First-principles data

Crystal & Space group & Case & Functional & V/N [Å3/atom] & measured \\
\hline
Mg2SiGeN4 & Pc & -0.75% biaxial strain in the (010) plane & DFT (PBEsol) & 11.1 & - \\
hexagonal LaHg$_2$ & P6/mmm & -2% (0001) biaxial strain & DFT (PBE) & 26.6 & unstrained LaHg2 (P6/mmm): volume = 25.83 Å³/atom (diffraction) \\
Janus SnSSe & P3m1 & - & PBEsol+D3 & 23.5 & - \\
tetragonal Fe$_2$CoPd$_2$ & I4mm & - & DFT (PBEsol) & 12.6 & - \\
α-GeTe & R3m & - & PW91 & 28.1 & GeTe (Fm-3m): volume = 27.27 Å³/atom (diffraction) \\
rhombohedral Fe$_2$O$_3$ & R$\bar{3}$c & -0.8% (0001) biaxial strain & rigid-ion Morse (force field) & 9.4 & unstrained Fe2O3 (R-3c): volume = 10.09 Å³/atom (diffraction) \\
Al3PAsSb & Cm & - & SevenNet-0 (machine-learned potential) & 24.3 & - \\
trigonal Na$_2$CuCl$_3$ & P$\bar{3}$m1 & - & DFT (PBEsol) & 19.5 & - \\
orthorhombic Pb$_2$ZrTiO$_6$ & Pmm2 & - & MACE-MPA-0 (machine-learned potential) & 14.7 & - \\
rhombohedral InGaPAs & R3m & +0.5% (0001) biaxial strain & GFN1-xTB (tight binding) & 24.6 & - \\
Na2MnZnSb2 & P-4m2 & +1% biaxial strain in the (001) plane & DFT (PBE) & 24.8 & - \\
Heusler NbRu$_2$Al & - & - & optB88-vdW & 14.9 & volume = 14.43 Å³/atom (diffraction) \\